First-principles data

[DFT-r2SCAN] high-temperature clinoenstatite (MgSiO3) (C2/c), Zn substituting for Mg (site 2 of 2), 1 in 8: theoretical largest spacing between adjacent energy levels near the Fermi level = 5.264 eV, theoretical E_LUMO − E_HOMO = 5.264 eV; vs measured: undoped MgSiO3 (enstatite, Pbca): band gap = 8.8 eV (300 K, normal-incidence specular reflectance)
[mBJ] B1 AgCl, substitutional Mg on the Ag site, Mg doping level: 12.5%: theoretical largest spacing between adjacent energy levels near the Fermi level = 2.406 eV, theoretical E_LUMO − E_HOMO = 0.000 eV; vs measured: undoped AgCl (Fm-3m): band gap = 3.2 eV (indirect)
[DFT-HSE06] ordered Mg0.75Zn0.25O (Pm-3m), substitutional N on the O site (next to 4 Mg and 2 Zn), N doping level: 12.5%: theoretical largest spacing between adjacent energy levels near the Fermi level = 1.955 eV, theoretical E_LUMO − E_HOMO = 0.000 eV, total magnetic moment per cell = 0.994 μB, largest local magnetic moment (spin contribution) = 0.448 μB
[DFT-HSE06] ZnCd2MgS4 (P3m1): theoretical largest spacing between adjacent energy levels near the Fermi level = 2.623 eV, theoretical E_LUMO − E_HOMO = 2.623 eV
[PBE+D3(BJ)] As2Se3, sheet: theoretical largest spacing between adjacent energy levels near the Fermi level = 1.419 eV, theoretical E_LUMO − E_HOMO = 1.419 eV
[rev-vdW-DF2] SnGeSTe (R3m), neutral antisite Ge on the Sn sublattice, periodic cell with 28 atoms: theoretical largest spacing between adjacent energy levels near the Fermi level = 0.421 eV, theoretical E_LUMO − E_HOMO = 0.421 eV
[HSE06@PBE] MgZn4O5 (I4/mmm), Sn substituting for Zn (site 2 of 2), 1 in 20: theoretical largest spacing between adjacent energy levels near the Fermi level = 1.860 eV, theoretical E_LUMO − E_HOMO = 1.355 eV; vs measured: Mg0.2Zn0.8O (wurtzite, P63mc): band gap = 3.58 eV (film, 300 K, UV-Vis transmittance and reflectance)
[r2SCANh] Ta3NbO10 (Pm): theoretical largest spacing between adjacent energy levels near the Fermi level = 3.308 eV, theoretical E_LUMO − E_HOMO = 3.308 eV
[DFT-PBEsol] ordered Ge0.25Si0.75O2 (Cmmm), substitutional Sb on the Si site (site 2 of 2), Sb doping level: 16.7%: theoretical largest spacing between adjacent energy levels near the Fermi level = 2.029 eV, theoretical E_LUMO − E_HOMO = 0.000 eV
[DFT (LDA)] ordered Cd0.5Zn0.5S (P3m1), neutral antisite Zn on the Cd sublattice (site 3 of 3), periodic cell with 36 atoms: theoretical largest spacing between adjacent energy levels near the Fermi level = 1.110 eV, theoretical E_LUMO − E_HOMO = 1.110 eV
[r2SCAN+rVV10] ordered Ge0.375Si0.625 (Cmm2): theoretical largest spacing between adjacent energy levels near the Fermi level = 0.542 eV, theoretical E_LUMO − E_HOMO = 0.542 eV
[r2SCANh] beta-GaS (P6_3/mmc), neutral Ga monovacancy, periodic cell with 32 atoms: theoretical largest spacing between adjacent energy levels near the Fermi level = 1.158 eV, theoretical E_LUMO − E_HOMO = 0.269 eV, total magnetic moment per cell = 1 μB, largest local magnetic moment (spin contribution) = 0.108 μB; vs measured: undoped GaS (P63/mmc): band gap = 2.5 eV
[DFT-HSE06] AlGaIn2O6 (P-6m2), substitutional Pb on the In site, site fraction 1/8: theoretical largest spacing between adjacent energy levels near the Fermi level = 1.799 eV, theoretical E_LUMO − E_HOMO = 0.000 eV
[r2SCAN+rVV10] Ga2InSc3N6 (P3m1), neutral antisite Sc on the In sublattice, periodic cell with 48 atoms: theoretical largest spacing between adjacent energy levels near the Fermi level = 1.458 eV, theoretical E_LUMO − E_HOMO = 1.458 eV
[DFT-r2SCAN] TiGeO4 (Pnc2), substitutional Bi on the Ti site, site fraction 1/4 (remark: doubtful: the moment doesn't fit the electron count, so bands are partly filled on this k-mesh): theoretical largest spacing between adjacent energy levels near the Fermi level = 0.876 eV, theoretical E_LUMO − E_HOMO = 0.000 eV
[WC] Ca3PI3 (Pm-3m), neutral I monovacancy, periodic cell with 28 atoms: theoretical largest spacing between adjacent energy levels near the Fermi level = 0.710 eV, theoretical E_LUMO − E_HOMO = 0.435 eV
[HSE06@PBE] SnZrSe4 (P-3m1): theoretical largest spacing between adjacent energy levels near the Fermi level = 0.942 eV, theoretical E_LUMO − E_HOMO = 0.942 eV
[DFT-r2SCAN] Pb6SSe3Te2 (P3m1), substitutional In on the Pb site (site 6 of 6), site fraction 1/18: theoretical largest spacing between adjacent energy levels near the Fermi level = 0.290 eV, theoretical E_LUMO − E_HOMO = 0.000 eV
[HSE06@PBE] CdPb2S2Se (P3m1), neutral antisite Se on the Pb sublattice (next to 6 S), periodic cell with 24 atoms: theoretical largest spacing between adjacent energy levels near the Fermi level = 1.221 eV, theoretical E_LUMO − E_HOMO = 1.221 eV
[HSE06@PBE] Al2CS (R3m), neutral interstitial O, periodic cell with 28 atoms: theoretical largest spacing between adjacent energy levels near the Fermi level = 1.861 eV, theoretical E_LUMO − E_HOMO = 1.861 eV
[HSE06@PBE] MgCdZnTe3 (P3m1), neutral Te vacancy (next to 1 Cd and 3 Zn), 24-atom cell: theoretical largest spacing between adjacent energy levels near the Fermi level = 1.744 eV, theoretical E_LUMO − E_HOMO = 1.744 eV
[HSE06@PBE] ReO3-type AlF3: theoretical largest spacing between adjacent energy levels near the Fermi level = 10.07 eV, theoretical E_LUMO − E_HOMO = 10.07 eV; vs measured: AlF3 (R-3c): band gap = 11.0 eV (approximate value)
[DFT-PBEsol] ZrSiC2 (P3m1), neutral Si vacancy (site 2 of 2), 32-atom cell: theoretical largest spacing between adjacent energy levels near the Fermi level = 0.788 eV, theoretical E_LUMO − E_HOMO = 0.788 eV
[vdW-DF-cx] ScGa2N3 (P6_3mc), substitutional C on the N site (next to 3 Ga and 1 Sc), site fraction 1/24: theoretical largest spacing between adjacent energy levels near the Fermi level = 1.256 eV, theoretical E_LUMO − E_HOMO = 0.102 eV
[HSE06@PBE] ZnCdMg2Te4 (Pm), neutral Te monovacancy (next to 1 Cd, 1 Mg and 2 Zn), periodic cell with 32 atoms: theoretical largest spacing between adjacent energy levels near the Fermi level = 2.073 eV, theoretical E_LUMO − E_HOMO = 2.073 eV
[B3LYP] MgZn2O3 (P3m1), Cu substituting for Mg (site 1 of 2), 1 in 6 (remark: doubtful): theoretical largest spacing between adjacent energy levels near the Fermi level = 2.824 eV; vs measured: MgZn2O3 (alloy, P63mc): band gap = 3.99 eV (film, optical transmission)
[DFT (LDA)] Ga3Te2Se, substitutional Cl on the Te site (site 4 of 4) in a sheet, site fraction 1/12: theoretical largest spacing between adjacent energy levels near the Fermi level = 1.414 eV, theoretical E_LUMO − E_HOMO = 0.000 eV
[DFT-PBE] Sn2TiZrS8 (P3m1): theoretical largest spacing between adjacent energy levels near the Fermi level = 0.355 eV, theoretical E_LUMO − E_HOMO = 0.355 eV
[HSE06@PBE] Na3CaYSe4 (P-43m): theoretical largest spacing between adjacent energy levels near the Fermi level = 3.408 eV, theoretical E_LUMO − E_HOMO = 3.408 eV
[AM05] defect chalcopyrite Ga2ZnTe4: theoretical largest spacing between adjacent energy levels near the Fermi level = 1.004 eV, theoretical E_LUMO − E_HOMO = 1.004 eV; vs measured: band gap = 1.35 eV (defect chalcopyrite, 298 K, structure assignment uncertain)
[DFT-PBE] β-Si3N4, neutral N monovacancy (site 2 of 2), periodic cell with 28 atoms: theoretical largest spacing between adjacent energy levels near the Fermi level = 1.083 eV, theoretical E_LUMO − E_HOMO = 0.000 eV; vs measured: undoped Si3N4 (amorphous): band gap = 5.0 eV (stoichiometric)
[DFT-r2SCAN] SnMg4SiO8 (F-43m): theoretical largest spacing between adjacent energy levels near the Fermi level = 3.955 eV, theoretical E_LUMO − E_HOMO = 3.955 eV